Simulation summary

NiCr2 (space group #227)
functional: PBEsol
cell volume per atom: 11.3 Å³/atom

GaFeCo2 (space group #123)
functional: TM
cell volume per atom: 11.3 Å³/atom
measured: GaFeCo2 (Fm-3m): volume 11.80 Å³/atom (diffraction)

CuRu4Nb3 (space group #139)
functional: HSE06
cell volume per atom: 14.9 Å³/atom

Mg3Rb2SiAs4 (space group #21)
functional: r2SCAN
cell volume per atom: 27.2 Å³/atom

Mo3Ti3Ge2Si (space group #189), -2% uniaxial strain along [0001]
functional: PBEsol
cell volume per atom: 15.0 Å³/atom

ZnLaSi (space group #187)
functional: PBEsol
cell volume per atom: 21.8 Å³/atom

CuTi2As4 (space group #115)
functional: LDA
cell volume per atom: 16.3 Å³/atom

titanium orthosilicate (space group #65), at 10 GPa
functional: rigid-ion Morse (force field)
cell volume per atom: 9.1 Å³/atom

LaPdZn2Al (space group Imm2)
functional: HSEsol
cell volume per atom: 19.5 Å³/atom

CaIrAl3 (space group I4mm)
functional: PBEsol
cell volume per atom: 19.3 Å³/atom

BFCl2 (space group #63), at 3 GPa
functional: r2SCAN+D3(BJ)
cell volume per atom: 17.8 Å³/atom

MgTiN2 (space group I41/amd)
functional: r2SCAN
cell volume per atom: 9.7 Å³/atom